Computed values

In the lab, Ni3TeO6 (R3) shows an ordered moment of 1.93 μB (for Ni, taken as equal on the three Ni sites, at 1.5 K, by neutron diffraction, on a powder). With PBE+U, we obtain for nickel orthotellurate [R3] a largest spin moment on one atom of 1.792 μB.
Calculations on Ag₃Co₃MnO₈ [R3̄m] with DFT-r2SCAN yield a largest spin moment on one atom of 2.940 μB.
With PBE+U, we obtain for Na2NiCr3O8 [R-3m] a largest spin moment on one atom of 2.310 μB.
With DFT-PBEsol, we obtain for AsBiFe₂O₆ [R3] (alternating spin-up and spin-down (101̄1) planes) a largest spin moment on one atom of 3.650 μB.
Calculations on HfNbO₈VZr [I4̄] (external pressure of 6 GPa) with DFT (LDA) yield a largest spin moment on one atom of 1.564 μB.
With DFT-PBE, we obtain for FeNb₄Si [P4/mcc] a largest spin moment on one atom of 0.000 μB.
Experiment gives CoSO4 (Pnma) an ordered moment of 3.22 μB (for Co, 4.2 K, neutron diffraction). Calculations on CoSO4 [Pnma] with DFT-r2SCAN yield a largest spin moment on one atom of 2.730 μB.
With DFT-r2SCAN, we obtain for RbNiV2O7 [P2/c] a largest spin moment on one atom of 0.940 μB.
With DFT-PBE, we obtain for CoRuSi₃ [P4̄c2] a largest spin moment on one atom of 0.000 μB.
Calculations on VBrCl [Cm] (+0.5% uniaxial strain along [100]) with optB88-vdW yield a largest spin moment on one atom of 2.731 μB.
Calculations on Cr₄MgS₈ [R3m] with DFT-HSE06 yield a largest spin moment on one atom of 3.090 μB.
Calculations on CuNi5F12 [Cmmm] with PBE+U yield a largest spin moment on one atom of 1.840 μB.
With DFT (LDA), we obtain for Al₇Co₂Cu₃Ru₂ [P4mm] (external pressure of 12 GPa) (remark: doubtful) a largest spin moment on one atom of 0.000 μB.
Calculations on AuMnNa₄O₅ [Cmcm] with DFT-r2SCAN yield a largest spin moment on one atom of 3.570 μB.
Calculations on barium pyrovanadate [Cmcm] with PBE+U yield a largest spin moment on one atom of 0.000 μB.
Calculations on CdMnSeTe [P3m1] with DFT-PBE yield a largest spin moment on one atom of 4.261 μB.